Calculated properties

Compound	Symmetry	Method	E<sub>f</sub> [eV per atom]	experiment
Co<sub>5</sub>Ge	Cmmm	DFT (r2SCAN)	0.03	-
V<sub>3</sub>Mn<sub>2</sub>Al	P4mm	DFT (r2SCAN)	-0.20	-
Ra2CdMoO6	Fm-3m	DFT (r2SCAN)	-2.47	-
CrF<sub>3</sub>·3H<sub>2</sub>O	R3m	r²SCAN+U+rVV10	-1.71	-
BaAl2Te4	P4/nbm	r²SCAN+rVV10	-1.06	-
Ni<sub>5</sub>GaP	P4/mmm	DFT (r2SCAN)	-0.45	-
NaPbBi	Cmc2<sub>1</sub>	r²SCAN+rVV10	-0.26	-
HfPtZn<sub>2</sub>	Cmcm	DFT (r2SCAN)	-0.68	-
Co<sub>2</sub>FeGa	P4/mmm	DFT (r2SCAN)	-0.21	Co2FeGa (Fm-3m): formation enthalpy = -0.2674 eV/atom (powder, 298 K, high-temperature direct synthesis calorimetry)
ThPN<sub>3</sub>	Cmcm	DFT (r2SCAN)	-1.52	-
Cu<sub>2</sub>Mg<sub>3</sub>(AsO<sub>4</sub>)<sub>3</sub>	C2/c	DFT (r2SCAN)	-1.83	-
V6MoSi	Pm-3	DFT (r2SCAN)	-0.24	-